When PbO2 (P42/mnm) is measured, the volume is 13.87 Å³/atom (diffraction). pyrite-type PbO2 (Pa-3) was studied in r2SCAN, where its V/N equals 13 Å³/atom. SrCaMg (P4/nmm) was studied in r²SCAN+rVV10, harmonic, where its minimum optical phonon frequency at q = 0 (r2SCAN, imaginary given as negative) equals 57 cm^-1, its r2SCAN maximum zone-center phonon frequency without the nonanalytic correction equals 192 cm^-1, its min. cell-doubling phonon freq. (r2SCAN, imaginary as negative) equals 33 cm^-1, its r²SCAN minimum phonon frequency (negative if imaginary, otherwise set to 0) equals 0 cm^-1, its max. phonon freq. (r2SCAN) equals 192 cm^-1 and its mean vibrational frequency from the r²SCAN functional equals 115 cm^-1. tetragonal InAgGeS4 (I-4, No. 82) was studied in r²SCAN+rVV10, where its formation enthalpy equals -0.5 eV atom⁻¹. Within r2SCAN, double perovskite TaInSr2O6 is found to have a formation enthalpy of -3.0 eV atom⁻¹. Ti4NiC2 (Cmcm) was studied in r2SCAN, where its modulus of rigidity equals 116 GPa and its elastic modulus equals 290 GPa. Within Boltzmann equation in r²SCAN+U, with Ga's mass set to 52, trigonal UGa2O6 (P-31m, No. 162) (temperature: 300, grain: 20, mass of: Ga, mass: 52.0) is found to have a coherence fraction κC/κL at 300 K (r2SCAN+U, BTE, one element's mass changed) of 4.15 %, a four-phonon scattering fraction for heat-carrying phonons at 300 K (BTE, r2SCAN+U, one element's mass changed) of 2.7 %, a phonon mean free path at 50% cumulative lattice thermal conductivity at 300 K (BTE, r2SCAN+U, one element's mass changed) of 59.9 nm, an a-axis lattice thermal conductivity at 300 K (BTE, r2SCAN+U, atomic mass of one element modified) of 13.21 W/mK, a b-axis lattice thermal conductivity κl at T = 300 K from Boltzmann transport theory in r2SCAN+U, with one element assigned a different mass of 13.21 W/mK and a κph ∥ c (300 K, phonon BTE, r2SCAN+U, mass of one atomic species changed) of 14.37 W/mK. Within HSE06+D3, trigonal CaSb4Te7 (P-3m1, No. 164) is found to have a computed smallest direct gap of 0.45 eV, a density ρ of 6.43 g/cc and a decomposition energy (negative if stable) of 28 meV per atom. As measured, V2Zr (Fd-3m) has a volume of 17.01 Å³/atom (diffraction). Within r2SCAN, cubic Laves phase V2Zr is found to have a V/N of 17 Å³/atom.